First-principles data

HSE12s predicts that a sheet of zinc metastannate has a computed bandgap of 0.5 eV. LDA predicts that Zr4Mn in I4/m has a computed bandgap of 0.0 eV. HSE predicts that LaCuAuGa2 in I-4m2 has a computed bandgap of 0.0 eV. HSE gives Zn4SSeTe2 in I-4 a computed bandgap of 2.3 eV. optPBE-vdW predicts that Cr2HfZrTa2C6 in Pmm2 (1/1 superlattice) has a computed bandgap of 0.0 eV. HSE predicts that YbPtPb2 in P4/mmm has a computed bandgap of 0.0 eV. GLLB-SC gives BaSrCa4SeTe5 in Cm (1 + 1 superlattice) a computed bandgap of 3.2 eV. CAM-B3LYP gives zinc thiogallate in P-42m a computed bandgap of 5.9 eV. HSEsol gives CaCoSi in P4/nmm a computed bandgap of 0.0 eV. HSE predicts that a sheet of MnSeTe (bilayer, one layer rotated by 180°, Se directly above Se) has a computed bandgap of 0.0 eV. HSE gives ScCoBC in Pmm2 (3 + 3 superlattice) a computed bandgap of 0.0 eV. HSE predicts that YSiGe in P6/mmm (4/4 superlattice) has a computed bandgap of 0.0 eV. HSEsol predicts that ScInNb2O8 in P21 (2/2 superlattice) has a computed bandgap of 3.9 eV. PBEsol+DMFT gives Ba2TaNbO6 in P4/mmm (1/1 superlattice) a computed bandgap of 0.0 eV. HSE predicts that CoNi3Se2S2 in Cmm2 (1/1 superlattice) (remark: doubtful) has a computed bandgap of 0.0 eV. WC predicts that Ta4MoWFe2 in P4/mmm (1/1 superlattice) has a computed bandgap of 0.0 eV. r²SCAN predicts that VWB4 in Pmma (2 + 2 superlattice) has a computed bandgap of 0.0 eV. HSE gives Gd2SbO2 in I4/mmm a computed bandgap of 0.0 eV. optB88-vdW gives manganese monoboride in I41/amd a computed bandgap of 0.0 eV. Measurements on MnB (Pnma) find a band gap of 0 eV (a metal, no gap). HSE predicts that Ta6WIr5 in Cmmm has a computed bandgap of 0.0 eV. PBEsol+D3 gives Al4N2PAs in Amm2 a computed bandgap of 0.0 eV. LDA predicts that NbPd3 in Pmmn has a computed bandgap of 0.0 eV. r2SCAN50 gives monoclinic Cu2SiS3 in Cc a computed bandgap of 5.2 eV. When it is measured, the band gap is 2.56 eV (powder). r²SCAN predicts that Ir2PtNi in I-4m2 has a computed bandgap of 0.0 eV.